First-principles data

According to PET-MAD-S 1.6 (machine-learned potential), ordered Cd0.375Zn0.625 in Pmm2, orthorhombic (remark: doubtful: it relaxed to a cell whose proportions differ from the given one's by over 8%) has a volume of 17.1 Å³/atom.
According to LAK, yttrium oxyselenide (Y2O2Se) in P-3m1, trigonal (-1% uniaxial deformation along [0001]) has a volume of 17.7 Å³/atom.
According to vdW-DF-cx, Ge2Si2Ti3V in Pm, monoclinic (-1.2% isotropic strain within the (010) plane) has a volume of 14.8 Å³/atom.
According to GGA-PBE, B4CHf5 in R-3m, rhombohedral has a volume of 13.7 Å³/atom.
According to GGA-PBEsol, cubic strontium stannate has a volume of 13.3 Å³/atom. As measured, SrSnO3 (Pnma) has a volume of 13.13 Å³/atom (diffraction).
At the rigid-ion Morse (force field) level, SnGe2O6 in C2 (-1.2% biaxial strain in the (001) plane) shows a volume of 17.7 Å³/atom.
At the PET-OMAD-S (machine-learned potential) level, GaRu in Pnma, orthorhombic shows a volume of 14.4 Å³/atom. Experiment gives GaRu (Pm-3m) a volume of 13.64 Å³/atom (diffraction).
At the GGA-PBE level, NbSi4TiZr2 in Pmm2, orthorhombic shows a volume of 16.7 Å³/atom.
At the GGA-PBEsol level, GaAlN2 in P3m1 (P3m1 order with 33% unlike pairs) shows a volume of 10.9 Å³/atom.
At the SevenNet-0 (machine-learned potential) level, Hf2MgO5 in Cmcm, orthorhombic (-1.6% uniaxial deformation along [010]) shows a volume of 13.4 Å³/atom.
According to LAK, CaO2Zn in R-3m, rhombohedral has a volume of 12.0 Å³/atom.
At the vdW-DF-cx level, BiHfKO6Sr in F-43m, cubic (+0.75% isotropic strain within the (001) plane) shows a volume of 14.6 Å³/atom.
According to MACE-MPA-0+D3(BJ) (machine-learned potential), hafnium tetrachloride (HfCl4) in P2/c, monoclinic has a volume of 27.8 Å³/atom. Experimentally, it has a volume of 27.35 Å³/atom (diffraction).
At the GGA-PBEsol level, SnGeO4 in Cmmm (+1.5% uniaxial strain along [100]) shows a volume of 10.9 Å³/atom.
At the r²SCAN+D3(BJ) level, MgGeN2 in P3m1 shows a volume of 11.8 Å³/atom.
At the DFT-LDA level, CdO2Sn in P4mm, tetragonal (at a pressure of 3 GPa) shows a volume of 14.8 Å³/atom.
At the GGA-PBEsol level, ordered Cd0.5Zn0.5SnO3 in R3, rhombohedral (-0.5% uniaxial deformation along [11-20]) shows a volume of 12.1 Å³/atom.
According to r²SCAN, Si6TaTiV in P2, monoclinic (+2% uniaxial deformation along [010]) has a volume of 13.9 Å³/atom.
At the PBE+D3(BJ) level, ordered NbS1.25Se0.75 in P3m1, trigonal shows a volume of 19.6 Å³/atom.
According to SevenNet-0 (machine-learned potential), NbOTe in Cmmm has a volume of 18.8 Å³/atom.
At the GGA-PBEsol level, Ir2NiPtSi4 in Pm, monoclinic (-3% isotropic strain within the (001) plane) shows a volume of 13.4 Å³/atom.
According to PET-OMat-S (machine-learned potential), V2GeO4F2 in Pnma (+1% biaxial strain in the (100) plane) has a volume of 12.2 Å³/atom. In the lab, unstrained V2GeO4F2 (Pnma) shows a volume of 11.33 Å³/atom (diffraction).
At the r²SCAN+rVV10 level, indium nitride (InN) in P63/mmc, hexagonal shows a volume of 12.9 Å³/atom. As measured, InN (P63mc) has a volume of 15.39 Å³/atom (diffraction).
According to GGA-PBE, In5AlN6 in R3 has a volume of 14.9 Å³/atom.